Relaxed structures from a DFT study of interstitial Ru in MgAl2O4 (Fd-3m)

They can include metastable forms and reference structures, such as a clean host or a free molecule. Learned potentials proposed many of the starting structures, and made any amorphous part.

A periodic cell (Al24Mg12O48Ru, charge +3, atomic moments summing to 1 μB), relaxed in r2SCAN with forces of up to 0.20 eV/Å left:
85
Lattice="-8.0847 -4.0424 4.0424 -4.0424 4.0424 8.0847 -4.0424 8.0847 -4.0424" pbc="T T T"
Al -4.037 6.092 -2.021
O -6.059 6.208 -1.904
O -9.972 3.96 -0.071
O -4.182 6.234 -0.108
O -6.144 7.992 -0.108
Al -2.047 2.041 -0.007
Al -8.076 3.999 0.046
Al -6.016 6.032 0.036
O -3.965 1.906 0.113
O -6.174 4.175 0.124
O -7.98 5.97 0.113
Mg -11.11 5.093 1.001
Mg -7.049 0.982 1.053
Mg -6.903 9.345 1.188
O -3.987 0.107 1.934
O -10.231 1.934 1.927
O -2.179 1.912 1.919
O -7.966 4.158 1.926
O -6.176 5.964 1.916
Al -10.116 0.017 2.042
Al -1.984 0.046 1.972
Al -4.074 2.086 1.972
Al -6.065 4.05 2.041
O -8.177 7.972 1.967
O -8.228 -0.096 2.147
Al -8.077 6.014 2.073
O -9.973 6.173 2.135
Mg -4.41 -1.85 2.202
O -5.963 2.156 2.151
O -4.158 3.943 2.164
O -12.268 3.965 2.16
Mg -9.092 3.028 3.035
Mg -5.061 7.1 3.039
O -8.236 -1.908 3.945
O -10.039 -0.1 3.947
Ru -4.234 -0.085 3.942
O -4.191 2.017 3.932
O -8.145 6.203 3.924
O -9.889 7.942 3.864
Al -8.14 -0.013 4.035
O -5.949 3.93 3.96
Al -12.059 4.077 4.048
Al -10.07 6.05 4.032
Al -6.151 2.078 4.058
Al -4.072 4.109 4.058
Al -8.041 8.094 4.1
O -6.182 8.237 4.141
O -7.984 10.011 4.143
O -6.191 0.13 4.165
O -8.002 1.895 4.163
O -10.191 4.164 4.158
O -12.017 5.984 4.164
Mg -10.938 8.99 4.926
Mg -11.139 1.035 5.06
Mg -7.073 5.058 5.072
O -12.03 4.176 5.936
O -10.199 5.983 5.936
O -7.987 0.103 5.966
O -6.205 1.9 5.983
O -3.96 4.126 5.954
O -8.002 8.235 5.973
Al -6.125 -0.011 6.085
Al -8.113 2.007 6.066
Al -10.109 4.044 6.067
Al -12.067 6.095 6.09
O -9.997 2.12 6.196
O -8.196 3.904 6.172
O -5.98 6.193 6.183
O -12.207 8.162 6.192
O -13.912 6.291 6.265
Mg -9.127 -1.006 7.067
Mg -5.092 3.051 7.085
Mg -9.101 7.087 7.088
O -10.003 3.931 7.959
Al -8.115 4.07 8.024
O -12.176 6.193 7.994
Al -10.181 2.019 8.066
O -8.213 2.124 8.119
Al -14.112 6.104 8.142
O -10.264 0.078 8.207
O -12.056 1.929 8.2
O -6.224 4.157 8.204
O -10.28 1.898 9.978
Al -10.155 0.031 10.14
Al -12.15 2.046 10.124

A periodic cell (Al24Mg12O48Ru, charge +2), relaxed in r2SCAN with forces of up to 0.26 eV/Å left:
85
Lattice="-8.0847 -4.0424 4.0424 -4.0424 4.0424 8.0847 -4.0424 8.0847 -4.0424" pbc="T T T"
Al -5.958 8.026 -2.051
Al -3.961 6.024 -2.041
O -5.841 6.153 -1.928
O -9.866 3.931 -0.153
O -7.876 5.905 -0.099
O -4.082 6.123 -0.135
O -5.884 7.95 -0.147
Al -2.019 1.945 -0.043
Al -7.996 3.99 0.049
Al -5.933 6.025 -0.014
O -3.956 1.84 0.096
O -6.116 4.108 0.097
Mg -7.031 0.948 0.965
Mg -11.015 5.018 1.009
Mg -6.959 9.095 0.979
O -2.215 1.763 1.833
O -6.097 5.919 1.844
O -3.936 -0.124 1.894
O -10.128 1.879 1.917
O -7.921 4.158 1.903
O -9.807 6.243 1.88
Al -4.075 1.951 1.995
Al -6.013 4.008 2
Al -7.966 6.073 2.009
Al -9.935 8.102 1.969
O -8.134 -0.181 2.116
O -5.95 2.069 2.132
O -12.154 3.935 2.126
O -4.108 3.867 2.129
O -8.067 7.997 2.074
Mg -9.039 3.011 3.036
Mg -5.028 7.005 3.04
Mg -5.205 -0.967 3.199
O -8.148 -1.955 3.948
O -4.133 2.057 3.906
O -5.937 3.889 3.914
O -7.921 6.22 3.862
O -9.844 8.175 3.859
O -9.946 -0.187 3.967
Al -8.087 -0.047 3.979
Al -6.074 2.018 4.044
Al -12.076 3.983 4.032
Al -4.038 3.975 4.043
Ru -10 6.038 4.019
Al -7.956 8.097 4.024
O -6.253 0.144 4.198
O -8.009 1.826 4.207
O -10.228 3.959 4.212
O -12.154 6.064 4.18
Al -11.579 8.05 4.158
O -6.056 8.194 4.153
O -7.852 10.004 4.152
Mg -11.085 0.97 5.037
Mg -7.053 4.998 5.069
O -6.151 1.904 5.926
O -12.023 4.087 5.941
O -12.106 7.972 5.943
O -7.888 8.161 5.935
Mg -11.736 9.922 5.911
O -3.894 4.093 5.961
Al -8.045 1.964 6.077
Al -10.091 3.947 6.078
O -10.231 5.812 6.121
Al -12.088 5.952 6.101
Al -14.148 8.004 6.068
O -9.943 2.018 6.215
O -8.159 3.832 6.207
O -5.916 6.121 6.177
O -13.966 6.158 6.193
O -7.888 0.016 6.28
Mg -9.329 -1.163 6.92
Mg -9.068 7.057 7.009
Mg -5.021 2.947 7.101
O -8.117 1.84 8.04
O -9.933 3.794 8.005
O -12.167 6.178 7.965
Al -10.109 1.931 8.076
Al -8.062 4.029 8.059
Al -14.068 6.045 8.102
O -10.168 0.02 8.195
O -11.978 1.835 8.211
O -6.171 4.079 8.169
O -10.087 1.834 10.006
Al -12.107 1.95 10.109
Al -14.095 4.004 10.087

A periodic cell (Al24Mg12O48Ru, charge +3, atomic moments summing to 1 μB), relaxed in r2SCAN with forces of up to 0.34 eV/Å left:
85
Lattice="-8.0847 -4.0424 4.0424 -4.0424 4.0424 8.0847 -4.0424 8.0847 -4.0424" pbc="T T T"
Al -5.956 8.027 -2.051
Al -3.964 6.018 -2.041
O -5.839 6.155 -1.911
O -9.868 3.92 -0.153
Al -2.018 1.941 -0.051
O -7.897 5.924 -0.064
O -4.072 6.114 -0.124
O -5.873 7.958 -0.13
Al -5.93 6.024 -0.001
O -3.955 1.837 0.094
Al -8 3.991 0.052
O -6.123 4.117 0.106
Mg -7.029 0.953 0.969
Mg -11.03 5 0.978
Mg -6.98 9.079 0.996
O -2.215 1.756 1.825
O -3.928 -0.12 1.895
O -10.134 1.87 1.904
O -7.924 4.158 1.907
O -6.101 5.928 1.859
Al -4.07 1.945 1.995
Al -6.01 4.007 2.011
Al -7.966 6.063 1.992
O -9.849 6.203 1.973
Al -9.975 8.103 1.982
O -8.133 -0.18 2.106
O -5.945 2.063 2.14
O -12.149 3.937 2.136
O -4.102 3.861 2.134
O -8.112 7.978 2.093
Mg -9.027 2.985 3.018
Mg -5.003 7.01 3.035
Mg -5.212 -0.936 3.17
O -8.148 -1.956 3.942
O -4.127 2.053 3.912
O -5.93 3.883 3.917
O -7.965 6.201 3.881
O -9.914 8.087 3.903
O -9.946 -0.189 3.954
Al -8.09 -0.05 3.965
Al -6.067 2.012 4.05
Al -12.082 3.945 4.035
Al -4.033 3.969 4.038
Ru -9.991 6.017 4.021
Al -7.959 8.101 4.024
O -6.067 8.184 4.135
O -7.871 9.99 4.143
O -6.259 0.123 4.22
O -8.002 1.821 4.198
O -10.21 3.989 4.181
O -12.085 6.114 4.172
Al -11.69 8.128 4.153
Mg -11.074 0.953 5.044
Mg -7.032 4.988 5.071
O -6.153 1.893 5.942
O -11.992 4.109 5.93
O -3.877 4.091 5.944
O -7.897 8.153 5.926
Mg -11.733 9.938 5.938
O -10.204 5.845 6.05
O -12.108 7.988 5.959
Al -8.047 1.979 6.057
Al -10.076 3.942 6.083
Al -12.092 5.972 6.102
Al -14.141 8.009 6.07
O -9.94 2.032 6.207
O -8.16 3.841 6.195
O -5.909 6.119 6.168
O -13.958 6.153 6.18
O -7.901 0.032 6.291
Mg -9.318 -1.189 6.903
Mg -9.055 7.071 7.041
Mg -5.015 2.962 7.087
O -8.113 1.884 8.047
O -9.936 3.813 7.991
O -12.155 6.177 7.953
Al -10.108 1.949 8.075
Al -8.054 4.025 8.057
Al -14.071 6.038 8.093
O -10.091 0.031 8.193
O -11.963 1.826 8.199
O -6.165 4.078 8.166
O -10.083 1.841 10.002
Al -12.101 1.952 10.101
Al -14.097 3.995 10.077

A periodic cell (Al52Mg26O104Ru, charge +3, atomic moments summing to 1 μB), relaxed in r2SCAN with forces of up to 0.11 eV/Å left:
183
Lattice="12.1271 4.0424 0 4.0424 0 12.1271 0 -12.1271 4.0424" pbc="T T T"
Mg 9.082 1.009 1.002
O 9.967 -2.162 1.923
O 1.897 -2.126 1.903
O 4.155 0.118 1.901
O 12.224 0.111 1.902
Al 2.014 -4.035 2.013
Al 8.072 -2.013 2.034
Al 6.06 0.003 2.01
Al 12.119 2.007 1.983
O 3.951 -4.147 2.14
O 6.176 -1.935 2.128
O 7.965 -0.12 2.111
O 10.199 2.147 2.105
Mg 3.022 -1 3.008
Mg 11.124 -1.034 3.014
Mg 6.869 -4.901 3.184
O 6.221 -8.154 3.899
O 3.954 -5.933 3.936
O 12.06 -5.942 3.944
O 2.124 -4.142 3.928
O 7.956 -1.941 3.914
O 6.168 -0.106 3.909
O 12 2.144 3.926
O 8.191 -6.156 3.997
Al 2.026 -6.053 4.05
O 10.248 -4.135 3.951
Al 8.07 -0.014 4.018
Al 10.071 1.98 3.98
O 4.159 -10.198 4.147
Al 6.045 -10.097 4.056
Al 8.097 -8.082 4.105
O 9.979 -7.95 4.145
Al 10.194 -6.035 4.072
Al 3.995 -3.999 4.074
Al 12.165 -4.03 4.052
Al 6.04 -1.98 4.054
O 1.854 0.104 4.149
O 9.977 0.069 4.105
O 8.167 1.898 4.106
O 1.936 -7.956 4.159
O 5.861 -3.847 4.242
O 4.135 -2.084 4.156
O 12.247 -2.123 4.158
Mg 1.047 -11.118 5.03
Mg 9.096 -3.027 5.05
Mg 5.086 1.037 5.035
Mg 13.125 1.01 5.04
Mg 5.045 -7.078 5.064
O 9.915 1.81 5.844
O 5.958 -10.197 5.94
O 8.181 -7.932 5.949
O 9.974 -6.159 5.937
O 8.164 0.076 5.922
O 1.911 -6.165 5.959
O 4.115 -3.887 5.997
O 12.25 -3.941 5.958
O 5.956 -2.095 5.967
Al 4.083 -1.982 6.05
Al 10.073 -0.057 6.025
Al 8.043 1.991 6.021
Al 4.043 -10.103 6.063
O 12.004 -8.188 6.123
Al 2.03 -8.078 6.063
Al 10.098 -8.077 6.051
Al 8.071 -6.029 6.081
Al 6.034 -4.006 6.112
Al 12.132 -2.038 6.058
O 2.178 -1.841 6.068
O 2.126 -10.001 6.179
O 3.934 -8.197 6.182
O 6.173 -5.935 6.155
O 7.965 -4.148 6.162
O 10.218 -1.927 6.173
O 3.96 -0.058 6.171
O 12.006 -0.092 6.196
Mg 7.057 -9.078 7.07
Mg 3.03 -5.062 7.085
Mg 11.125 -5.06 7.067
Mg 7.086 -1.016 7.098
O 3.924 -10.006 7.973
O 2.117 -8.205 7.974
O 10.225 -8.201 7.984
Al 12.117 -8.105 7.963
O 7.968 -5.947 7.969
O 6.173 -4.153 7.989
O 11.991 -1.957 7.977
O 4.064 -1.837 7.959
O 10.201 -0.114 7.964
Al 2.022 -10.093 8.065
Al 4.039 -8.089 8.094
Al 6.052 -6.063 8.092
Al 8.082 -4.05 8.098
Al 10.092 -2.054 8.084
Al 12.078 -0.1 8.089
Al 4.114 0.07 8.087
Ru 14.175 2.03 8.088
O 5.953 -7.969 8.199
O 4.146 -6.179 8.203
O 12.195 -6.242 8.226
O 10.003 -3.968 8.205
O 8.204 -2.153 8.206
O 13.947 -0.007 8.232
O 6.001 0.144 8.199
O 12.105 2.154 8.226
Mg 9.09 -7.051 9.076
Mg 13.137 -3.052 9.099
Mg 5.061 -3.042 9.124
Mg 9.092 1 9.11
Al 2.113 -12.087 10.035
O 4.146 -7.985 10.004
O 5.951 -6.176 10.004
O 14.026 -6.171 9.967
O 8.212 -3.957 10.016
O 10.015 -2.161 10.005
O 4.177 0.122 9.988
O 12.168 0.124 9.971
Al 6.063 -8.077 10.103
Al 4.033 -6.078 10.111
Al 12.138 -6.062 10.088
Al 10.107 -4.055 10.104
Al 8.093 -2.033 10.117
Al 6.09 0.003 10.108
Al 14.124 -0.045 10.135
O 13.976 1.859 10.111
Al 12.089 1.977 10.149
O 6.185 -9.98 10.217
O 8.015 -8.196 10.21
O 10.25 -5.984 10.243
O 3.901 -4.162 10.208
O 6.19 -1.914 10.214
O 14.228 -1.936 10.239
O 7.997 -0.121 10.222
O 10.217 2.165 10.224
O 12.265 -7.997 10.332
O 12.045 -4.203 10.259
Mg 10.829 -9.206 10.958
Mg 3.026 -9.112 11.132
Mg 7.066 -5.058 11.124
Mg 11.099 -1.027 11.133
Mg 15.162 3.066 11.107
O 8.025 -9.98 12.002
O 6.204 -8.18 12.015
O 14.288 -8.036 11.994
O 3.924 -5.957 12.024
O 10.268 -4.194 12.036
O 7.986 -1.918 12.017
O 6.19 -0.117 12.011
O 14.229 -0.135 12.03
O 12.019 2.184 12.003
Al 6.097 -10.087 12.137
Al 8.073 -8.082 12.111
Al 10.075 -6.054 12.118
O 12.074 -6.147 12.101
Al 4.034 -4.044 12.119
Al 12.149 -3.997 12.123
Al 6.067 -2.023 12.116
Al 14.156 -2.03 12.139
Al 8.091 -0.002 12.123
O 4.198 -10.179 12.241
O 10.082 -7.968 12.24
Al 12.525 -7.98 12.241
O 5.949 -3.935 12.235
O 4.141 -2.133 12.214
O 10.008 0.127 12.232
O 8.225 -6.174 12.252
O 14.03 -3.945 12.259
O 12.222 -2.153 12.267
Mg 5.075 -7.061 13.127
Mg 9.097 -3.036 13.123
O 5.985 -10.205 14.043
O 8.219 -7.949 14.029
O 10.106 -6.166 14.046
Mg 12.486 -6.173 14.039
O 12.23 -4.097 14.049
Al 4.077 -10.096 14.147
O 12.084 -8.122 14.056
Al 10.065 -8.09 14.159
Al 8.072 -6.039 14.166
Al 14.235 -4.015 14.171
O 3.977 -8.17 14.27
O 6.186 -5.944 14.259
O 14.327 -5.919 14.291
Mg 7.078 -9.078 15.161

A periodic cell (Al24Mg12O48Ru, charge +6, atomic moments summing to 2 μB), relaxed in r2SCAN with forces of up to 0.12 eV/Å left:
85
Lattice="-8.0847 -4.0424 4.0424 -4.0424 4.0424 8.0847 -4.0424 8.0847 -4.0424" pbc="T T T"
Al -5.965 8.035 -2.067
Al -3.949 6.02 -2.034
O -5.825 6.156 -1.884
O -9.873 3.902 -0.157
Al -2.022 1.946 -0.063
O -4.051 6.109 -0.111
O -5.87 7.948 -0.123
Al -8.004 3.985 0.043
O -7.921 5.947 -0.032
Al -5.921 6.003 0.027
O -3.959 1.829 0.092
O -6.127 4.126 0.12
Mg -11.056 4.974 0.942
Mg -7.023 0.959 0.976
Mg -7.02 9.057 1.02
O -2.219 1.751 1.813
O -3.91 -0.116 1.901
O -10.139 1.863 1.887
O -7.936 4.17 1.903
O -6.113 5.94 1.886
Al -7.964 6.056 1.919
Al -4.072 1.941 1.997
Al -6.013 3.996 2.017
Al -10.034 8.132 2.003
O -8.133 -0.18 2.092
O -5.95 2.057 2.15
O -4.098 3.855 2.143
O -9.911 6.145 2.083
O -12.151 3.939 2.152
O -8.175 7.94 2.15
Mg -8.994 2.946 2.979
Mg -4.966 7.015 3.03
Mg -5.235 -0.9 3.141
O -8.154 -1.949 3.93
O -9.953 -0.192 3.938
Al -8.099 -0.045 3.945
O -4.125 2.051 3.918
O -5.937 3.879 3.914
O -8.096 6.152 3.924
Al -12.105 3.904 4.031
Al -4.058 3.965 4.029
Ru -9.986 5.989 4.027
O -10.01 7.971 3.963
Al -7.967 8.137 4.037
Al -6.065 2.003 4.051
O -10.17 4.081 4.13
O -11.972 6.138 4.139
O -6.097 8.168 4.121
O -7.892 9.992 4.143
O -7.997 1.821 4.193
Al -11.861 8.214 4.161
O -6.272 0.103 4.254
Mg -11.058 0.936 5.063
Mg -7.002 4.959 5.099
O -11.944 4.132 5.894
O -3.849 4.086 5.908
O -7.912 8.147 5.91
O -6.15 1.9 5.954
Al -8.046 1.994 6.043
O -10.153 5.876 5.961
O -12.09 7.988 5.996
Mg -11.729 9.948 5.971
Al -10.063 3.914 6.125
Al -12.107 5.992 6.108
O -5.903 6.122 6.149
Al -14.127 8.014 6.07
O -9.935 2.048 6.199
O -8.171 3.853 6.187
O -13.953 6.14 6.157
O -7.902 0.059 6.298
Mg -9.281 -1.208 6.847
Mg -5.003 2.987 7.061
Mg -9.039 7.09 7.075
O -12.14 6.166 7.938
O -9.94 3.834 7.986
Al -10.09 1.964 8.083
O -8.092 1.952 8.061
Al -8.045 4.015 8.064
Al -14.064 6.038 8.081
O -9.908 0.042 8.197
O -11.933 1.803 8.182
O -6.153 4.088 8.157
O -10.077 1.847 10
Al -12.081 1.955 10.088
Al -14.09 3.99 10.077

A periodic cell (Al24Mg12O48Ru, charge +5, atomic moments summing to 2.9 μB), relaxed in r2SCAN with forces of up to 0.32 eV/Å left:
85
Lattice="-8.0847 -4.0424 4.0424 -4.0424 4.0424 8.0847 -4.0424 8.0847 -4.0424" pbc="T T T"
Al -5.968 8.026 -2.057
Al -3.967 6.013 -2.043
O -5.839 6.153 -1.892
O -9.868 3.901 -0.155
Al -2.018 1.942 -0.054
O -4.054 6.109 -0.113
O -5.873 7.963 -0.112
O -7.93 5.944 -0.033
Al -5.925 6.02 0.009
O -3.958 1.836 0.092
Al -8.003 3.985 0.05
O -6.132 4.13 0.117
Mg -11.062 4.963 0.944
Mg -7.022 0.958 0.979
Mg -7.014 9.059 1.016
O -2.217 1.749 1.822
O -3.925 -0.114 1.9
O -10.141 1.859 1.885
O -7.936 4.174 1.909
O -6.111 5.939 1.879
Al -7.955 6.058 1.919
Al -4.068 1.942 1.998
Al -6.005 4 2.022
Al -10.022 8.133 1.991
O -8.127 -0.18 2.094
O -5.948 2.061 2.149
O -4.096 3.858 2.142
O -9.911 6.149 2.074
O -8.167 7.935 2.143
O -12.148 3.933 2.157
Mg -8.997 2.937 2.977
Mg -4.966 7.015 3.026
Mg -5.238 -0.902 3.134
O -8.146 -1.954 3.939
O -9.948 -0.191 3.946
Al -8.097 -0.051 3.946
O -4.126 2.049 3.922
O -5.936 3.884 3.92
O -8.082 6.15 3.921
Al -12.116 3.902 4.03
Al -4.043 3.963 4.032
Ru -9.976 5.983 4.026
O -10 7.977 3.952
Al -7.949 8.142 4.035
Al -6.058 2.009 4.05
O -10.168 4.072 4.132
O -11.973 6.149 4.14
O -6.083 8.162 4.114
O -7.887 9.99 4.131
O -6.267 0.102 4.248
O -7.993 1.821 4.197
Al -11.834 8.213 4.154
Mg -11.062 0.934 5.055
Mg -6.991 4.962 5.104
O -11.94 4.138 5.896
O -3.857 4.089 5.922
O -7.904 8.145 5.904
O -6.154 1.897 5.959
Al -8.045 1.996 6.045
O -10.149 5.883 5.967
O -12.1 7.987 5.977
Mg -11.735 9.953 5.967
Al -10.063 3.917 6.125
Al -12.108 5.994 6.109
Al -14.137 8.013 6.072
O -9.937 2.047 6.198
O -8.174 3.855 6.185
O -13.95 6.143 6.157
O -5.901 6.123 6.158
O -7.901 0.053 6.301
Mg -9.296 -1.203 6.86
Mg -5.009 2.987 7.074
Mg -9.028 7.104 7.079
O -12.136 6.167 7.938
O -9.938 3.833 7.986
O -8.106 1.938 8.055
Al -10.102 1.963 8.082
Al -8.039 4.026 8.066
Al -14.07 6.028 8.082
O -9.971 0.034 8.192
O -11.941 1.811 8.187
O -6.157 4.082 8.159
O -10.074 1.842 9.997
Al -12.094 1.953 10.094
Al -14.091 3.986 10.074

A periodic cell (Al52Mg26O104Ru, charge +5, atomic moments summing to 2.8 μB), relaxed in r2SCAN:
183
Lattice="12.1271 4.0424 0 4.0424 0 12.1271 0 -12.1271 4.0424" pbc="T T T"
Mg 9.066 1.011 1.031
O 9.954 -2.153 1.922
O 1.888 -2.131 1.895
O 4.151 0.12 1.888
O 12.218 0.108 1.901
Al 2.011 -4.039 2
Al 8.059 -2.007 2.035
Al 6.049 0.005 2.007
Al 12.11 2.006 1.978
O 3.953 -4.153 2.128
O 6.161 -1.935 2.133
O 7.948 -0.12 2.121
O 10.194 2.151 2.109
Mg 3.01 -0.992 2.978
Mg 11.113 -1.038 3.01
Mg 6.855 -4.881 3.184
O 6.22 -8.171 3.894
O 3.953 -5.941 3.93
O 12.052 -5.945 3.937
O 2.123 -4.152 3.917
O 10.245 -4.131 3.95
O 7.94 -1.939 3.921
O 6.144 -0.108 3.918
O 11.991 2.15 3.928
O 8.173 -6.15 4.006
Al 2.021 -6.067 4.036
Al 12.159 -4.03 4.047
Al 6.035 -1.974 4.045
Al 8.054 -0.014 4.021
Al 10.056 1.978 3.976
O 4.157 -10.195 4.132
Al 6.038 -10.102 4.054
Al 8.092 -8.076 4.114
O 9.967 -7.944 4.148
Al 10.186 -6.026 4.078
Al 3.985 -4.011 4.051
O 9.97 0.065 4.104
O 8.155 1.896 4.107
O 1.932 -7.962 4.15
O 5.839 -3.833 4.249
O 4.098 -2.076 4.157
O 12.243 -2.12 4.153
O 1.848 0.077 4.166
Mg 1.043 -11.112 5.027
Mg 9.092 -3.027 5.048
Mg 13.084 0.965 4.989
Mg 5.046 -7.092 5.06
Mg 5.06 1.021 5.053
O 9.9 1.795 5.841
O 5.956 -10.199 5.933
O 9.964 -6.159 5.938
O 8.153 0.073 5.923
O 8.17 -7.934 5.951
O 1.901 -6.171 5.952
O 4.089 -3.865 6
O 12.246 -3.945 5.954
O 5.924 -2.082 5.988
Al 12.126 -2.054 6.045
Al 4.09 -1.993 5.997
Al 10.052 -0.065 6.015
Al 8.028 1.987 6.015
Al 4.04 -10.105 6.057
O 11.998 -8.189 6.114
Al 2.024 -8.09 6.056
Al 10.084 -8.073 6.056
Al 8.061 -6.026 6.075
Al 6.032 -4.008 6.112
O 2.113 -1.895 6.147
O 2.126 -10.01 6.18
O 3.929 -8.201 6.185
O 6.153 -5.93 6.154
O 7.95 -4.141 6.157
O 10.22 -1.927 6.178
O 3.897 -0.103 6.225
O 12.004 -0.088 6.208
Mg 3.061 -5.115 7.038
Mg 7.044 -9.079 7.074
Mg 11.118 -5.063 7.062
Mg 7.092 -1.018 7.099
Al 12.105 -8.1 7.942
O 3.916 -10.019 7.98
O 2.114 -8.212 7.972
O 10.22 -8.199 7.991
O 7.957 -5.944 7.965
O 6.16 -4.148 7.983
O 12.006 -1.952 7.977
O 3.953 -1.889 8.008
O 10.195 -0.105 7.968
Al 2.024 -10.093 8.058
Al 4.033 -8.097 8.094
Al 6.051 -6.065 8.089
Al 8.078 -4.053 8.093
Al 10.079 -2.067 8.081
Al 12.029 -0.136 8.07
Al 4.112 0.112 8.109
Ru 14.185 1.997 8.085
O 5.943 -7.967 8.202
O 4.138 -6.178 8.207
O 12.206 -6.241 8.219
O 10.001 -3.966 8.202
O 8.2 -2.155 8.203
O 5.966 0.127 8.185
O 13.982 0.087 8.172
O 12.198 2.184 8.188
Mg 9.079 -7.042 9.073
Mg 13.133 -3.071 9.095
Mg 9.071 1.006 9.104
Mg 5.102 -3.083 9.168
O 12.217 0.152 9.93
Al 2.059 -12.063 10.031
O 4.134 -7.978 10.002
O 5.941 -6.17 10.005
O 14.025 -6.176 9.985
O 8.208 -3.95 10.011
O 10.016 -2.149 9.993
O 4.156 0.118 9.971
O 14.018 1.901 10.026
Al 6.048 -8.078 10.097
Al 4.031 -6.083 10.108
Al 12.128 -6.034 10.068
Al 10.101 -4.045 10.102
Al 8.091 -2.026 10.114
Al 6.085 0.005 10.109
O 6.167 -9.987 10.22
O 8.012 -8.198 10.216
O 10.252 -5.981 10.244
O 3.869 -4.152 10.197
O 6.18 -1.904 10.207
O 14.209 -1.921 10.219
O 7.983 -0.115 10.211
Al 14.123 -0.075 10.181
Al 12.069 2.005 10.161
O 10.231 2.161 10.194
O 12.27 -7.98 10.33
O 12.039 -4.193 10.256
Mg 10.841 -9.204 10.887
Mg 3.012 -9.082 11.131
Mg 7.077 -5.066 11.122
Mg 11.102 -1.017 11.12
Mg 15.181 3.102 11.148
O 8.011 -9.973 12
O 6.179 -8.179 12.011
O 3.902 -5.944 12.014
O 10.258 -4.183 12.031
O 7.976 -1.911 12.008
O 6.176 -0.114 12.003
O 14.211 -0.113 12.026
O 12.04 2.178 11.986
Al 6.082 -10.082 12.128
O 14.185 -8.152 12.052
Al 8.034 -8.084 12.103
O 12.087 -6.091 12.109
Al 10.078 -6.031 12.117
Al 4.034 -4.042 12.127
Al 12.141 -3.988 12.127
Al 6.063 -2.021 12.114
Al 14.139 -2.03 12.149
Al 8.086 0.002 12.113
O 4.16 -10.183 12.232
O 10.233 -7.964 12.239
Al 12.357 -7.899 12.24
O 8.242 -6.2 12.239
O 5.944 -3.939 12.22
O 4.132 -2.139 12.208
O 10.011 0.133 12.218
O 14.021 -3.928 12.256
O 12.215 -2.14 12.263
Mg 5.055 -7.05 13.121
Mg 9.089 -3.024 13.113
O 5.966 -10.209 14.023
O 8.235 -7.964 14
O 10.111 -6.167 14.045
O 12.091 -8.126 14.071
Mg 12.477 -6.154 14.068
O 12.223 -4.084 14.054
Al 4.061 -10.078 14.152
Al 10.069 -8.084 14.165
Al 8.073 -6.045 14.158
O 6.191 -5.949 14.245
Al 14.222 -4.007 14.173
O 3.967 -8.165 14.264
O 14.318 -5.918 14.29
Mg 7.07 -9.082 15.145

A periodic cell (Al24Mg12O48Ru, charge +2), relaxed in r2SCAN with forces of up to 0.13 eV/Å left:
85
Lattice="-8.0847 -4.0424 4.0424 -4.0424 4.0424 8.0847 -4.0424 8.0847 -4.0424" pbc="T T T"
Al -2.024 4.04 -2.009
Al -4.033 6.068 -2.029
O -6.042 6.181 -1.911
O -9.966 3.944 -0.073
O -4.163 6.192 -0.116
O -6.04 7.976 -0.109
Al -2.034 2.027 -0.007
Al -8.064 4.001 0.048
Al -6.012 6.02 0.036
O -3.95 1.902 0.11
O -6.155 4.148 0.129
O -7.954 5.929 0.12
Mg -11.105 5.076 0.997
Mg -7.043 0.971 1.055
Mg -6.877 9.281 1.193
O -3.948 0.098 1.892
O -10.221 1.914 1.924
O -2.158 1.902 1.916
O -7.957 4.136 1.933
O -6.163 5.944 1.921
Al -1.986 0.028 1.977
Al -4.06 2.051 1.988
Al -6.054 4.027 2.045
O -8.171 7.964 2.043
O -8.221 -0.114 2.137
O -12.251 3.937 2.14
Al -8.07 6.009 2.065
O -9.969 6.147 2.135
Mg -4.423 -1.825 2.233
O -5.949 2.131 2.154
O -4.149 3.922 2.161
Mg -9.096 3.019 3.042
Mg -5.05 7.073 3.044
O -8.225 -1.923 3.942
O -10.02 -0.114 3.94
O -8.149 6.167 3.931
O -9.904 7.911 3.87
Ru -4.193 -0.102 3.952
Al -8.106 -0.023 4.037
O -4.169 2.038 3.952
O -5.949 3.906 3.959
Al -12.101 4.055 4.047
Al -10.073 6.027 4.03
Al -6.132 2.034 4.063
Al -4.062 4.049 4.063
Al -8.038 8.073 4.053
O -6.165 8.221 4.138
O -7.971 9.994 4.139
O -6.221 0.131 4.191
O -8.006 1.897 4.174
O -10.209 4.142 4.163
O -12.014 5.968 4.169
Mg -10.947 8.98 4.92
Mg -11.124 1.007 5.06
Mg -7.069 5.03 5.074
O -12.029 4.161 5.948
O -10.194 5.964 5.942
O -7.99 8.21 5.949
O -7.993 0.097 5.984
O -6.207 1.894 6.001
O -3.949 4.114 5.963
Al -6.106 -0.029 6.064
Al -8.106 1.994 6.073
Al -10.112 4.027 6.071
Al -12.059 6.08 6.091
O -9.998 2.106 6.199
O -8.2 3.894 6.186
O -5.974 6.174 6.177
O -12.205 8.146 6.189
O -13.907 6.274 6.262
Mg -9.119 -1.022 7.074
Mg -5.078 3.033 7.085
Mg -9.086 7.075 7.079
O -10.009 3.915 7.963
Al -8.107 4.059 8.046
O -12.17 6.185 7.993
Al -10.176 1.998 8.068
O -8.217 2.111 8.122
Al -14.106 6.09 8.142
O -10.249 0.065 8.211
O -12.052 1.893 8.199
O -6.201 4.15 8.192
O -10.28 1.884 9.978
Al -10.144 0.016 10.137
Al -12.148 2.025 10.122
